First-principles data

formula; symmetry; system; theory; result; measured
HfTe4V; P-3m1, No. 164; superlattice period 1 + 1; rVV10; "D_calc 7.100 g/cm^3; mean NN distance 2.834 Å; unit-cell parameter a 3.888 Å; c lattice constant 13.22 Å; average distance from Hf to its 6 nearest neighbors 2.899 Å; average distance from V to its 6 nearest neighbors 2.768 Å"; -
GeMg2SiY; Cmme, No. 67; superlattice period 2 + 2; r2SCAN meta-GGA; "D_calc 3.863 g/cm^3; mean NN distance 2.675 Å; unit-cell parameter a 5.923 Å; cell length b 11.67 Å; c lattice constant 11.85 Å; average distance from Ge to its 5 nearest neighbors 2.651 Å"; -
CdLa2Si2Zn; Imm2, No. 44; superlattice period 1 + 1; r2SCAN meta-GGA; "D_calc 5.951 g/cm^3; mean NN distance 2.736 Å; unit-cell parameter a 4.287 Å; cell length b 4.414 Å; c lattice constant 15.09 Å; average distance from Zn to its 3 nearest neighbors 2.438 Å"; -
CuMoNb2; P4/mmm, No. 123; -; r2SCAN meta-GGA; "D_calc 9.029 g/cm^3; mean NN distance 2.743 Å; unit-cell parameter a 3.256 Å; c lattice constant 5.989 Å; average distance from Nb to its 14 nearest neighbors 2.928 Å"; -
AgCdCuS2Se2Sn; C2, No. 5; superlattice period 1 + 1; r2SCAN meta-GGA; "D_calc 5.305 g/cm^3; mean NN distance 2.419 Å; unit-cell parameter a 7.985 Å; cell length b 11.96 Å; c lattice constant 5.705 Å; lattice parameter β (conventional cell) 134.1 deg"; -
CoCuNiSi3; R3m; -; r2SCAN meta-GGA; "D_calc 5.713 g/cm^3; mean NN distance 2.297 Å; unit-cell parameter a 3.772 Å; c lattice constant 18.79 Å; average distance from Cu to its 10 nearest neighbors 2.535 Å"; -
GaInP2; P3m1, No. 156; superlattice period 2 + 2; r2SCAN meta-GGA; "D_calc 4.459 g/cm^3; mean NN distance 2.426 Å; unit-cell parameter a 4.001 Å; c lattice constant 13.24 Å; average distance from In to its 4 nearest neighbors 2.513 Å; average distance from Ga to its 4 nearest neighbors 2.413 Å"; -
PuGaSn; P6/mmm; 1 + 1 superlattice; DFT (PBEsol); "D_calc 10.84 g/cm^3; mean NN distance 2.901 Å; unit-cell parameter a 4.878 Å; c lattice constant 6.430 Å; average distance from Ga to its 3 nearest neighbors 2.816 Å; average distance from Sn to its 3 nearest neighbors 2.816 Å"; -
B2MoRe; P2/c, No. 13; superlattice period 2 + 2; r2SCAN meta-GGA; "D_calc 12.44 g/cm^3; mean NN distance 2.072 Å; unit-cell parameter a 4.373 Å; cell length b 4.374 Å; c lattice constant 8.754 Å; lattice parameter β (conventional cell) 104.4 deg"; -
Fe2Li2NbSn2Ta; Pmn21, No. 31; superlattice period 2 + 2; r2SCAN meta-GGA; "D_calc 9.252 g/cm^3; mean NN distance 2.640 Å; unit-cell parameter a 4.323 Å; cell length b 8.647 Å; c lattice constant 6.115 Å; average distance from Nb to its 8 nearest neighbors 2.649 Å"; -
AgAuO2Sn; C2/c, No. 15; -; r2SCAN meta-GGA; "D_calc 8.938 g/cm^3; mean NN distance 2.097 Å; unit-cell parameter a 8.260 Å; cell length b 9.131 Å; c lattice constant 5.871 Å; lattice parameter β (conventional cell) 130.1 deg"; -
CsKN4NbV; Pmm2, No. 25; superlattice period 2 + 2; HSE06 hybrid DFT; "D_calc 3.984 g/cm^3; mean NN distance 2.200 Å; unit-cell parameter a 6.008 Å; cell length b 6.010 Å; c lattice constant 8.586 Å; average distance from V to its 4 nearest neighbors 1.787 Å"; -
LaOs4Y; F-43m, No. 216; superlattice period 1 + 1; DFT (PBEsol); "D_calc 15.03 g/cm^3; mean NN distance 2.833 Å; unit-cell parameter a 7.589 Å; average distance from Y to its 16 nearest neighbors 3.181 Å; average distance from La to its 16 nearest neighbors 3.182 Å"; -
BrCeCsI5K; Cm, No. 8; superlattice period 2 + 2; r2SCAN meta-GGA; "D_calc 4.121 g/cm^3; mean NN distance 3.098 Å; unit-cell parameter a 14.38 Å; cell length b 8.335 Å; c lattice constant 14.01 Å; lattice parameter β (conventional cell) 99.69 deg"; -
AlNbTaW; P4/mmm, No. 123; superlattice period 4 + 4; r2SCAN meta-GGA; "D_calc 11.94 g/cm^3; mean NN distance 2.796 Å; unit-cell parameter a 3.335 Å; c lattice constant 24.24 Å; average distance from Ta to its 14 nearest neighbors 2.985 Å; average distance from Nb to its 14 nearest neighbors 2.990 Å"; -
Sr3Ca3Zn2; Pmmm; 1 + 1 superlattice; r2SCAN meta-GGA; "D_calc 2.841 g/cm^3; mean NN distance 3.430 Å; unit-cell parameter a 5.496 Å; cell length b 5.532 Å; c lattice constant 9.878 Å; average distance from Sr to its 12 nearest neighbors 3.863 Å"; -
RhGe; Pnma; -; r2SCAN meta-GGA; "D_calc 9.649 g/cm^3; mean NN distance 2.473 Å; unit-cell parameter a 5.656 Å; cell length b 3.327 Å; c lattice constant 6.421 Å; average distance from Rh to its 10 nearest neighbors 2.709 Å"; density 9.7 g/cm³ (experimental, not X-ray), a = 5.704, b = 3.215, c = 6.504 Å (orthorhombic MnP-type, Pnma setting, single crystal X-ray diffraction, on the paper's own axes)
CrFeGe2; Fm-3m; -; DFT (PBEsol); "D_calc 8.501 g/cm^3; mean NN distance 2.523 Å; unit-cell parameter a 5.826 Å; average distance from Ge to its 8 nearest neighbors 2.523 Å"; -
YSiGe; P6/mmm; 2 + 2 superlattice; r2SCAN meta-GGA; "D_calc 5.145 g/cm^3; mean NN distance 2.677 Å; unit-cell parameter a 4.255 Å; c lattice constant 15.61 Å; average distance from Si to its 3 nearest neighbors 2.457 Å; average distance from Ge to its 3 nearest neighbors 2.457 Å"; -
Cu2InNi2Sb; Imm2, No. 44; superlattice period 1 + 1; r2SCAN meta-GGA; "D_calc 9.207 g/cm^3; mean NN distance 2.584 Å; unit-cell parameter a 4.825 Å; cell length b 5.061 Å; c lattice constant 7.107 Å; average distance from Cu to its 6 nearest neighbors 2.466 Å"; -
Co4Fe2SiZn; P4/mmm, No. 123; superlattice period 1 + 1; DFT (PBEsol); "D_calc 8.445 g/cm^3; mean NN distance 2.400 Å; unit-cell parameter a 3.933 Å; c lattice constant 5.603 Å; average distance from Zn to its 8 nearest neighbors 2.444 Å; average distance from Si to its 8 nearest neighbors 2.386 Å"; -
SSeSn; P3m1, No. 156; superlattice period 4 + 4; HSE06+D3; "D_calc 5.071 g/cm^3; mean NN distance 2.621 Å; unit-cell parameter a 3.731 Å; c lattice constant 24.97 Å; average distance from S to its 3 nearest neighbors 2.582 Å; average distance from Se to its 3 nearest neighbors 2.675 Å"; -
AlCrV2; P42/mmc, No. 131; -; r2SCAN meta-GGA; "D_calc 5.777 g/cm^3; mean NN distance 2.376 Å; unit-cell parameter a 4.662 Å; c lattice constant 4.784 Å; average distance from Cr to its 14 nearest neighbors 2.719 Å"; -
MnB; I41/amd; -; DFT (PBEsol); "D_calc 6.818 g/cm^3; mean NN distance 1.964 Å; unit-cell parameter a 2.917 Å; c lattice constant 15.06 Å; average distance from Mn to its 7 nearest neighbors 2.147 Å"; MnB (Pnma): density 6.2 g/cm³ (288 K)
Pd2NiPtSi2; P21/m; 2 + 2 superlattice; r2SCAN meta-GGA; "D_calc 10.49 g/cm^3; mean NN distance 2.316 Å; unit-cell parameter a 6.172 Å; cell length b 3.658 Å; c lattice constant 7.334 Å; lattice parameter β (conventional cell) 90.28 deg"; -
AgBaGaLi; P21/m, No. 11; superlattice period 2 + 2; r2SCAN meta-GGA; "D_calc 5.034 g/cm^3; mean NN distance 2.823 Å; unit-cell parameter a 7.850 Å; cell length b 4.609 Å; c lattice constant 12.13 Å; lattice parameter β (conventional cell) 104.6 deg"; -
Cd3Mg3SSeTe4; Cm, No. 8; superlattice period 1 + 1; HSE06 hybrid DFT; "D_calc 4.575 g/cm^3; mean NN distance 2.668 Å; unit-cell parameter a 19.20 Å; cell length b 4.485 Å; c lattice constant 8.943 Å; lattice parameter β (conventional cell) 103.5 deg"; -
TiZrSSe3; Pm; -; r2SCAN+D3(BJ); "D_calc 4.899 g/cm^3; mean NN distance 2.525 Å; unit-cell parameter a 6.025 Å; cell length b 3.642 Å; c lattice constant 6.304 Å; lattice parameter β (conventional cell) 90.28 deg"; -
FeMn4; I4/m, No. 87; -; DFT (PBEsol); "D_calc 8.647 g/cm^3; mean NN distance 2.386 Å; unit-cell parameter a 6.184 Å; c lattice constant 2.768 Å; average distance from Mn to its 8 nearest neighbors 2.398 Å"; -
BBi2In2P; I-4m2, No. 119; -; r2SCAN meta-GGA; "D_calc 6.818 g/cm^3; mean NN distance 2.525 Å; unit-cell parameter a 4.216 Å; c lattice constant 18.90 Å; average distance from B to its 4 nearest neighbors 2.476 Å"; -
AuCuGa2La; I-4m2, No. 119; -; r2SCAN meta-GGA; "D_calc 9.071 g/cm^3; mean NN distance 2.694 Å; unit-cell parameter a 4.412 Å; c lattice constant 10.14 Å; average distance from Ga to its 5 nearest neighbors 2.542 Å"; -
AlInSe2; Pmmn, No. 59; superlattice period 2 + 2; r2SCAN meta-GGA; "D_calc 5.020 g/cm^3; mean NN distance 2.614 Å; unit-cell parameter a 3.625 Å; cell length b 5.654 Å; c lattice constant 9.674 Å; average distance from In to its 6 nearest neighbors 3.296 Å"; -